{"formula": "Al1 In4 P5", "sg": "R3m", "xc": "SevenNet-l3i5 (machine-learned potential)", "min. optical phonon freq. at Γ (imag. as negative) [cm⁻¹]": 46.49}
{"formula": "Ge2 Ir3 La1", "sg": "P6/mmm", "case": "uniaxial strain ε = +3% along [1-100]", "xc": "PBEsol", "remark": "without LO-TO splitting", "top zone-centre optical mode [cm⁻¹]": 271}
{"formula": "C1 Ge1 Si2", "sg": "P3m1", "xc": "PBE+D3(BJ)", "mean density of states in a window of roughly ±0.2 eV centred on E_F [states/eV per atom]": 0.191}
{"formula": "MgZn3O4", "sg": "R3m", "xc": "r2SCAN0", "calculated energy band gap [eV]": 3.84, "experiment": "Mg0.25Zn0.75O (alloy, wurtzite, P63mc): band gap 3.8 eV (film, 300 K, optical absorption)"}
{"formula": "As1 Ga1 In1 P1", "sg": "P3m1", "xc": "PBE", "heat of formation [eV atom⁻¹]": -0.24}
{"formula": "Ag1 Cu1 O1", "sg": "Cmme", "case": "ε = +2% along [001], all other strain components zero", "xc": "PBEsol", "ΔE vs. the undeformed cell [meV atom⁻¹]": 1.022, "uniaxial stress σ (positive in tension) [GPa]": 1.401}
{"formula": "high quartz (silica)", "case": "biaxially strained by +0.8% in the (10-10) plane", "xc": "PBE", "ΔE vs. the undeformed cell [meV atom⁻¹]": 1.069, "average in-plane stress (tensile positive) [GPa]": 1.670}
{"formula": "w-boron nitride", "case": "+1.6% biaxial (11-20) strain at constant perpendicular cell length", "xc": "PBE", "m_e* [m_0]": 0.43}
{"formula": "Au2 Cu2 In3 Sn1", "sg": "Pmm2", "xc": "r²SCAN", "V/N [Å³ per atom]": 19.6}
{"formula": "Ba3B6Ge2O16", "sg": "P-1", "case": "+1% biaxial strain in the (001) plane", "xc": "PBEsol", "ΔE vs. the undeformed cell [meV atom⁻¹]": 1.067, "average in-plane stress (tensile positive) [GPa]": 1.522}
{"formula": "barium iron niobate", "sg": "P4/mmm", "case": "+3% biaxial (001) strain at constant perpendicular cell length", "xc": "PBE", "remark": "not the ground state", "net magnetization [μB per atom]": 0.45}
{"formula": "Si9 Sn5", "sg": "R3m", "xc": "PBE", "mean density of states in a window of roughly ±0.4 eV centred on E_F [states/eV per atom]": 0.071}
{"formula": "PdAuAgBi", "sg": "R-3m", "case": "at 20 GPa", "xc": "PBE", "V/N [Å³ per atom]": 17.2}
{"formula": "Zr5CuPb3", "sg": "P63/mcm", "xc": "PBE", "remark": "without LO-TO splitting", "top zone-centre optical mode [cm⁻¹]": 223}
{"formula": "Cd3 Se2 Te2 Zn1", "sg": "Cmm2", "case": "biaxially strained by +1% in the (010) plane", "xc": "PBE", "m_e* [m_0]": 0.05}
{"formula": "YAl3O6", "sg": "R3", "xc": "PBEsol", "heat of formation [eV atom⁻¹]": -3.17}
{"formula": "Cu2 Ge1 O2", "sg": "C2/c", "xc": "PBE", "min. optical phonon freq. at Γ (imag. as negative) [cm⁻¹]": 30.72}
{"formula": "Li2 Nb1 O6 Ta1", "sg": "C2", "case": "ε = +3.6% along [010], all other strain components zero", "xc": "PBEsol", "mean distance to the closest neighbouring atom [Å]": 1.973, "shortest Li–neighbor distance in the first coordination shell [Å]": 2.024, "maximum distance from Li to its first-shell neighbors [Å]": 2.119}
{"formula": "CaZnO2", "sg": "R-3m", "xc": "PBEsol", "bulk modulus [GPa]": 145}
{"formula": "Mo2 W3", "sg": "Fmmm", "case": "biaxially strained by -2.4% in the (100) plane", "xc": "PET-OMAD-S (machine-learned potential)", "ΔE vs. the undeformed cell [meV atom⁻¹]": 25.94, "average in-plane stress (tensile positive) [GPa]": -11.56}
{"formula": "In1 N2 Sc1", "sg": "R-3m", "xc": "LDA", "calculated energy band gap [eV]": 1.78}
{"formula": "Ni2 Re1 Sn1", "sg": "Fm-3m", "xc": "SevenNet-l3i5 (machine-learned potential)", "V/N [Å³ per atom]": 14.1}
{"formula": "SrCaFe2O6", "sg": "P4/mmm", "xc": "revPBE", "largest local spin magnetic moment μ_spin [Bohr magnetons]": 3.029}
{"formula": "Ni3 Pd1", "sg": "C2/m", "xc": "MACE-MPA-0 (machine-learned potential)", "V/N [Å³ per atom]": 12.1}
{"formula": "Br1 Cl1 Tl2", "sg": "P4/mmm", "xc": "PBEsol", "single-crystal elastic constant C33 [GPa]": 45.61, "single-crystal elastic constant C44 [GPa]": 10.79, "Hill-averaged Poisson ratio": 0.323, "longitudinal wave velocity of the polycrystalline aggregate [km s⁻¹]": 2.389, "transverse wave speed c_T in a polycrystalline solid [km s⁻¹]": 1.222, "elastic Debye temperature θ_D [K]": 133.6}
{"formula": "Ga2O3", "sg": "Pbcn", "xc": "PBE", "calculated density [g/cm3]": 6.324, "mean distance to the closest neighbouring atom [Å]": 1.965, "length of lattice vector a [Å]": 7.465, "b [Å]": 5.079, "cell parameter along the c axis [Å]": 5.192, "mean distance between the gallium site and the 6 closest atoms [Å]": 2.040, "experiment": "Ga2O3 (α, R-3c): density 6.4 g/cm³"}
{"formula": "Al2 Cr2 Hg1 O7", "sg": "C2/c", "xc": "r²SCAN", "largest local spin magnetic moment μ_spin [Bohr magnetons]": 2.860}
{"formula": "Ag2 Cr6 Na3 O12", "sg": "P-1", "xc": "PBE+U", "net magnetization [μB per atom]": 0.74}
{"formula": "LaBiAl2O6", "sg": "R3", "xc": "PBEsol", "m_e* [m_0]": 0.38}
{"formula": "Cu3Au-type Pt3Cd", "xc": "PET-MAD-S 1.6 (machine-learned potential)", "longitudinal wave velocity of the polycrystalline aggregate [km s⁻¹]": 3.722, "transverse wave speed c_T in a polycrystalline solid [km s⁻¹]": 1.693, "elastic Debye temperature θ_D [K]": 225.0}
{"formula": "Cu1 Ge1 O2", "sg": "Cm", "xc": "rev-vdW-DF2", "calculated density [g/cm3]": 5.955, "mean distance to the closest neighbouring atom [Å]": 1.942, "length of lattice vector a [Å]": 4.999, "b [Å]": 4.229, "cell parameter along the c axis [Å]": 9.206, "conventional unit cell angle β [deg]": 105.5}
{"formula": "antifluorite sodium oxide", "case": "uniaxial strain ε = -1.2% along [111]", "xc": "PBE", "min. optical phonon freq. at Γ (imag. as negative) [cm⁻¹]": 232.3, "ε_∞ (isotropic average)": 3.236, "polarization-averaged long-wavelength refractive index": 1.799}